{"compound": "CoNi2Sb8", "space_group": "P-1", "method": "MACE-MPA-0 (machine-learned potential)", "isotropic shear modulus μ (Hill approximation) [GPa]": 29.19, "aggregate Young's modulus Y (VRH) [GPa]": 78.14, "VRH Poisson's ratio": 0.338, "longitudinal wave velocity of the polycrystalline aggregate [km s⁻¹]": 3.967, "transverse elastic wave velocity in the polycrystal [km s⁻¹]": 1.961, "elastic-constant Debye temperature TD [K]": 230.9}
{"compound": "Cd2Pb3S5", "space_group": "I4/mmm", "system": "(100) biaxial strain, ε = +0.75%", "method": "PET-OMat-S (machine-learned potential)", "atomic volume [Å³ per atom]": 25.0}
{"compound": "CdPb3S3Se", "space_group": "R3m", "system": "at the lattice parameters of MgPb3S3Se", "method": "DFT (PBEsol)", "hole effective mass (harmonic mean over directions) [m₀]": 0.314}
{"compound": "AlGaNa2Te4", "space_group": "Pc", "method": "GAM", "me* [m₀]": 0.24}
{"compound": "Na2O", "space_group": "Fd-3m", "system": "-1% biaxial strain in the (111) plane", "method": "DFT-LDA", "atomic volume [Å³ per atom]": 38.8, "lab value": "unstrained Na2O (Fm-3m): volume = 14.25 Å³/atom (diffraction)"}
{"compound": "Ba2MnO4", "space_group": "I4/mmm", "method": "r2SCAN meta-GGA", "highest spin magnetic moment among all atomic sites [μ_B]": 2.764}
{"compound": "C2H6O6", "space_group": "P21/c", "system": "pressurized to 6 GPa", "method": "optPBE-vdW", "remark": "doubtful", "hole effective mass (harmonic mean over directions) [m₀]": 1.607}
{"compound": "PtRhScSn", "space_group": "I-4m2", "method": "r2SCAN meta-GGA", "E_form [eV/atom]": -0.93}
{"compound": "Al4Co5Fe", "space_group": "P4/mmm", "system": "pressurized to 5 GPa", "method": "PBEsol+SOC", "mean density of states in a window of roughly ±0.2 eV centred on EF [states/eV per atom]": 0.474, "highest spin magnetic moment among all atomic sites [μ_B]": 2.732, "maximum absolute local orbital moment [μ_B]": 0.048}
{"compound": "InPd2Zr", "space_group": "Fm-3m", "method": "HSE06 hybrid DFT", "E_form [eV/atom]": -0.88}
{"compound": "FeIr8", "space_group": "I4/mmm", "method": "DFT (PBEsol)", "frequency of the lowest Γ-point optical mode (negative values denote imaginary frequencies) [cm^-1]": 119.2}
{"compound": "BeHgSe4Zn2", "space_group": "R3m", "system": "+3% uniaxial deformation along [0001]", "method": "DFT (PBEsol)", "energy relative to the unstrained structure [meV atom⁻¹]": 6.210, "uniaxial stress (+ tensile, − compressive) [GPa]": 3.067}
{"compound": "CoHf2Si2", "space_group": "C2/m", "system": "+3% (001) biaxial strain, out-of-plane dimension fixed", "method": "r2SCAN meta-GGA", "mean density of states in a window of roughly ±0.2 eV centred on EF [states/eV per atom]": 0.646, "direction-averaged in-plane stress σip (positive for tension) [GPa]": 11.35}
{"compound": "Br2Cl4Cs2Te", "space_group": "I4/mmm", "method": "vdW-DF3-opt1", "E_form [eV/atom]": -1.50}
{"compound": "Cu5Al2", "space_group": "I4/mmm", "system": "at 2.5 GPa", "method": "HSE06 hybrid DFT", "atomic volume [Å³ per atom]": 12.4}
{"compound": "CdPbRb2Te4", "space_group": "I-42m", "method": "BEEF-vdW", "remark": "without LO-TO splitting", "maximum zone-center phonon frequency (no LO-TO splitting) [cm^-1]": 144}
{"compound": "Fe2O6Sr", "space_group": "P63/mcm", "system": "at the lattice parameters of SrRu2O6", "method": "MACE-MPA-0 (machine-learned potential)", "isotropic shear modulus μ (Hill approximation) [GPa]": 26.28, "aggregate Young's modulus Y (VRH) [GPa]": 67.40, "elastic constant C11 [GPa]": 115.7, "elastic constant C12 [GPa]": 38.83, "elastic constant C13 [GPa]": 34.97, "elastic constant C33 [GPa]": 52.60}
{"compound": "lanthanum stannate (La2Sn2O7)", "space_group": "Fd-3m", "method": "WC", "theoretical band gap [eV]": 2.82, "lab value": "optical gap = 3.93 eV (cubic, hydrothermal powder, 13 nm crystallites, from absorption edge, UV-vis diffuse reflectance)"}
{"compound": "IrPt5TaW", "space_group": "Amm2", "method": "HSE06 hybrid DFT", "remark": "without LO-TO splitting", "maximum zone-center phonon frequency (no LO-TO splitting) [cm^-1]": 196}
{"compound": "C8H5ClN4", "space_group": "P-1", "system": "+1% (001) biaxial strain, out-of-plane dimension fixed", "method": "r2SCAN meta-GGA", "remark": "doubtful: a control may not isolate what it is meant to, or may not be quite as described", "me* [m₀]": 2.37}
{"compound": "Ag7Cu", "space_group": "R-3m", "system": "(0001) biaxial strain, ε = -1%", "method": "MEAM (force field)", "atomic volume [Å³ per atom]": 16.1}
{"compound": "silicon (Si)", "space_group": "C2/m", "method": "DFT-LDA", "frequency of the lowest Γ-point optical mode (negative values denote imaginary frequencies) [cm^-1]": 77.76}
{"compound": "Au4Bi3Ga3", "space_group": "P3m1", "system": "+1% (0001) biaxial strain, out-of-plane dimension fixed", "method": "MACE-MPA-0 (machine-learned potential)", "energy relative to the unstrained structure [meV atom⁻¹]": 1.847, "direction-averaged in-plane stress σip (positive for tension) [GPa]": 1.197}
{"compound": "nickel ditelluride (NiTe2)", "space_group": "P63/mmc", "method": "r2SCAN meta-GGA", "remark": "doubtful: it includes the strain energy of another functional's geometry", "E_form [eV/atom]": -0.10, "lab value": "NiTe2 (P-3m1): formation enthalpy = -0.304 eV/atom (298 K)"}